Calculated properties

Compound; Symmetry; Method; Result; experimental value
LiCuO2; R-3m; r²SCAN; "largest site-resolved magnetic moment 1.01 μB; μ0M 0.00 T; E(lowest non-FM order) − E(FM) -12 meV per magnetic atom"; -
NaGeO(AsO4); C2/c; r²SCAN; formation energy from the elements -1.7 eV atom⁻¹; -
Li2CrO3; Cmcm; r2SCAN+U; formation energy from the elements -2.2 eV atom⁻¹; -
Rb3AgAu2Bi2; C2/m; r2SCAN+rVV10; "mass density 7.35 g cm⁻³; energy above the convex hull of competing phases 6 meV/atom; cohesive energy of the solid 2.68 eV atom⁻¹"; -
NiPtAl3; P-3m1; r²SCAN; computed energy gap 0.0 eV; -
CaMn2O4; I41/a; r2SCAN+U+rVV10; magnetic moment per atom 0.0 μB per atom; -
Li4Sr3Ge2N6; C2/m; HSEsol; volume 13 Å³ per atom; volume 12.94 Å³/atom (diffraction)
SrFeO3; C2/m; r2SCAN+U; computed direct gap Eg^dir 0.67 eV; -
Tl2SCl6; Fm-3m; r2SCAN+rVV10; "mass density 4.83 g cm⁻³; energy above the convex hull of competing phases 72 meV/atom; cohesive energy of the solid 2.50 eV atom⁻¹"; -
PbNb(BF4)F6; P1; r2SCAN+rVV10; ε(0) 8; -
Li4Fe3O8; P4332; r2SCAN+U; "largest site-resolved magnetic moment 3.33 μB; μ0M 0.00 T; E(lowest non-FM order) − E(FM) -10 meV per magnetic atom"; -
La3AuO4; P4/mmm; HSE06; magnetic moment per atom 0.0 μB per atom; -